Calculated properties

Crystal, Symmetry, Case, Functional, Remark, Result, experiment
WMoCSi, P3m1, +1% biaxial strain in the (0001) plane, PBEsol, -, unit-cell parameter a 2.991 Å; c 6.466 Å; ρ 10.60 g/cc; nearest-neighbor distance averaged over all atoms 2.285 Å; smallest first-neighbour distance of molybdenum 2.220 Å; longest Mo bond length in the first coordination shell 2.220 Å, -
Sr2BiTaO6, P4/mmm, -, LDA, -, unit-cell parameter a 4.191 Å; c 8.385 Å; ρ 7.453 g/cc; nearest-neighbor distance averaged over all atoms 2.212 Å, -
Li₂MnF₅, C2/c, +2% uniaxial strain along [010], PBEsol, not the ground state, unit-cell parameter a 9.921 Å; lattice parameter b 5.058 Å; c 7.349 Å; ρ 3.199 g/cc; nearest-neighbor distance averaged over all atoms 1.879 Å; smallest first-neighbour distance of fluorine 1.843 Å, "Li2MnF5 (C2/c): a = 10.016, b = 4.948, c = 7.408 Å (on the paper's own axes)"
TaTi3Si4, Pmmm, +1% biaxial strain in the (100) plane, PBE, -, unit-cell parameter a 3.561 Å; lattice parameter b 4.447 Å; c 7.644 Å; ρ 5.992 g/cc; nearest-neighbor distance averaged over all atoms 2.605 Å; smallest first-neighbour distance of titanium 2.587 Å, -
MoSeTe, P6̄m2, -, PBE+D3(BJ), -, unit-cell parameter a 3.379 Å; c 13.19 Å; ρ 7.708 g/cc; nearest-neighbor distance averaged over all atoms 2.621 Å, -
CaMnSe₂, I4₁/amd, -, PBE, -, unit-cell parameter a 8.038 Å; c 11.42 Å; ρ 4.553 g/cc; nearest-neighbor distance averaged over all atoms 2.795 Å, -
Ca₂Cr₆P₅, I4/mmm, -, PBE, -, unit-cell parameter a 3.920 Å; c 26.14 Å, -
ScInAl4N6, Cm, -, PBE, -, unit-cell parameter a 5.661 Å; lattice parameter b 9.847 Å; c 5.153 Å; ρ 4.067 g/cc; nearest-neighbor distance averaged over all atoms 1.943 Å; angle β between the conventional lattice vectors a and c 90.12 °, -
monoclinic nickel diphosphide, -, +1.6% biaxial strain in the (100) plane, PBEsol, -, unit-cell parameter a 6.251 Å; lattice parameter b 5.655 Å; c 5.667 Å; ρ 4.619 g/cc; nearest-neighbor distance averaged over all atoms 2.210 Å; smallest first-neighbour distance of phosphorus 2.210 Å, "NiP2 (C2/c): a = 6.374, b = 5.616, c = 5.629 Å (single crystal, 100 K, single-crystal X-ray diffraction, on the paper's own axes); unstrained NiP2 (C2/c): density 4.576 g/cm³ (x-ray)"
ScGaZnO₄, R3m, -3% uniaxial strain along [11-20], PBE, -, unit-cell parameter a 3.316 Å; c 26.08 Å; ρ 5.001 g/cc; nearest-neighbor distance averaged over all atoms 1.984 Å; smallest first-neighbour distance of zinc 1.980 Å; longest Zn bond length in the first coordination shell 2.008 Å, -
HfTi₂VO₈, Cm, -3% biaxial strain in the (001) plane, PBE, -, unit-cell parameter a 12.06 Å; lattice parameter b 3.723 Å; c 6.844 Å; ρ 5.099 g/cc; nearest-neighbor distance averaged over all atoms 1.859 Å; smallest first-neighbour distance of hafnium 1.949 Å, -
NdNi₄C₄, P4₂/n, -, PBE, -, unit-cell parameter a 7.125 Å; c 3.740 Å, -
α-V2O5, Pmmn, -1.5% biaxial strain in the (100) plane, r2SCAN, -, unit-cell parameter a 3.583 Å; lattice parameter b 11.41 Å; c 4.209 Å; ρ 3.509 g/cc; nearest-neighbor distance averaged over all atoms 1.698 Å; smallest first-neighbour distance of oxygen 1.590 Å, "V2O5 (alpha, orthorhombic layered, Pmmn): a = 11.512, b = 4.371, c = 3.564 Å (Pmnm setting, X-ray diffraction, on the paper's own axes); unstrained V2O5 (Pmmn): density 3.357 g/cm³"
AuInI₄, C2/m, -, PBE+D3(BJ), -, unit-cell parameter a 13.66 Å; lattice parameter b 4.219 Å; c 7.362 Å; ρ 6.504 g/cc; nearest-neighbor distance averaged over all atoms 2.942 Å; angle β between the conventional lattice vectors a and c 99.62 °, -
rhombohedral BaTiO3, R3m, +1% biaxial strain in the (0001) plane, PBE, -, unit-cell parameter a 5.806 Å; c 7.081 Å; ρ 5.620 g/cc; nearest-neighbor distance averaged over all atoms 2.056 Å; smallest first-neighbour distance of oxygen 1.869 Å; longest O bond length in the first coordination shell 1.869 Å, "unstrained BaTiO3 (P4mm): density 6012 kg/m³; unstrained BaTiO3 (R3m): a = 5.655, c = 6.953 Å (diffraction)"
ZnZr₂NiIn, Cmmm, -, PBE, -, unit-cell parameter a 10.27 Å; lattice parameter b 10.39 Å; c 3.457 Å; ρ 7.586 g/cc; nearest-neighbor distance averaged over all atoms 2.636 Å; smallest first-neighbour distance of zirconium 2.600 Å, -
Ge2Si4C, Cm, -, LDA, -, unit-cell parameter a 12.13 Å; lattice parameter b 3.631 Å; c 10.91 Å; ρ 3.743 g/cc; nearest-neighbor distance averaged over all atoms 2.110 Å; angle β between the conventional lattice vectors a and c 95.45 °, -
BiSbS3, C2, +2% biaxial strain in the (001) plane, PBEsol, -, unit-cell parameter a 10.10 Å; lattice parameter b 7.593 Å; c 6.867 Å; ρ 5.623 g/cc; nearest-neighbor distance averaged over all atoms 2.558 Å; smallest first-neighbour distance of bismuth 2.626 Å, -
SrAl₂Si₂, P3̄m1, +3% biaxial strain in the (0001) plane, PBE, -, unit-cell parameter a 4.333 Å; c 7.309 Å; ρ 2.763 g/cc; nearest-neighbor distance averaged over all atoms 2.711 Å; smallest first-neighbour distance of strontium 3.216 Å; longest Sr bond length in the first coordination shell 3.216 Å, "unstrained SrAl2Si2 (P-3m1): a = 4.183, c = 7.41 Å (single crystal, 90 K, single-crystal diffraction)"
Bi₅Sb₃, R3m, +1.6% uniaxial strain along [11-20], r2SCAN, -, unit-cell parameter a 8.946 Å; c 12.03 Å; ρ 8.340 g/cc; nearest-neighbor distance averaged over all atoms 3.009 Å; smallest first-neighbour distance of antimony 2.999 Å; longest Sb bond length in the first coordination shell 3.015 Å, -
HgZnSSe, P3m1, -, PBEsol, -, unit-cell parameter a 4.065 Å; c 13.37 Å; ρ 6.543 g/cc; nearest-neighbor distance averaged over all atoms 2.444 Å, -
SnSiNSb, P3m1, -, rev-vdW-DF2, -, unit-cell parameter a 3.785 Å; c 8.150 Å; ρ 4.639 g/cc; nearest-neighbor distance averaged over all atoms 2.118 Å; smallest first-neighbour distance of tin 2.390 Å; longest Sn bond length in the first coordination shell 2.390 Å, -
Ti₅VO₁₀, Amm2, +1% biaxial strain in the (001) plane, PBEsol, -, unit-cell parameter a 9.932 Å; lattice parameter b 3.820 Å; c 9.582 Å; ρ 4.113 g/cc; nearest-neighbor distance averaged over all atoms 1.919 Å; smallest first-neighbour distance of vanadium 1.928 Å, -
1144-type RbCaFe₄As₄, P4/mmm, -, PBE, -, unit-cell parameter a 3.952 Å; c 12.47 Å, "a = 3.876, c = 13.104 Å (1144)"
Co₃PtNi₃, R3m, -2% uniaxial strain along [0001], PBEsol, -, unit-cell parameter a 2.553 Å; c 41.60 Å; ρ 11.63 g/cc; nearest-neighbor distance averaged over all atoms 2.432 Å; smallest first-neighbour distance of nickel 2.405 Å; longest Ni bond length in the first coordination shell 2.614 Å, -
LaAgTa2O7, I-4m2, -1% uniaxial strain along [110], PBE, -, unit-cell parameter a 3.905 Å; c 21.81 Å; ρ 7.196 g/cc; nearest-neighbor distance averaged over all atoms 2.053 Å; smallest first-neighbour distance of oxygen 1.811 Å; longest O bond length in the first coordination shell 2.281 Å, -
LiAgSe, P4/nmm, -, PBEsol, -, unit-cell parameter a 3.983 Å, -
Cd2As3I, C2/c, +1.5% biaxial strain in the (001) plane, PBEsol, -, unit-cell parameter a 8.534 Å; lattice parameter b 9.711 Å; c 7.873 Å; ρ 5.977 g/cc; nearest-neighbor distance averaged over all atoms 2.602 Å; smallest first-neighbour distance of arsenic 2.428 Å, "Cd2As3I (C2/c): a = 8.436, b = 9.594, c = 7.952 Å (diffraction structure refinement, on the paper's own axes)"
ordered Hf₀.₄Ti₀.₆C, R3̄m, -1% biaxial strain in the (0001) plane, PBE, -, unit-cell parameter a 3.135 Å; c 38.77 Å; ρ 8.466 g/cc; nearest-neighbor distance averaged over all atoms 2.216 Å; smallest first-neighbour distance of carbon 2.192 Å; longest C bond length in the first coordination shell 2.273 Å, -
Al3As2Sb, Imm2, -, PBEsol, -, unit-cell parameter a 4.134 Å; lattice parameter b 12.39 Å; c 5.835 Å; ρ 3.918 g/cc; nearest-neighbor distance averaged over all atoms 2.492 Å; smallest first-neighbour distance of arsenic 2.464 Å, -
beta-silicon carbide, -, at 10 GPa, PBE, -, unit-cell parameter a 4.324 Å; ρ 3.294 g/cc; nearest-neighbor distance averaged over all atoms 1.872 Å; shortest interatomic distance involving Si 1.872 Å, "SiC (cubic, F-43m) at ambient pressure: density 3.2 g/cm³ (298 K); SiC (β (cubic), F-43m) at ambient pressure: a = 4.36 Å"
CoAgCu₃, I4mm, -, PBEsol, -, unit-cell parameter a 2.608 Å; c 18.05 Å; ρ 9.665 g/cc; nearest-neighbor distance averaged over all atoms 2.513 Å; smallest first-neighbour distance of silver 2.608 Å; longest Ag bond length in the first coordination shell 2.725 Å, -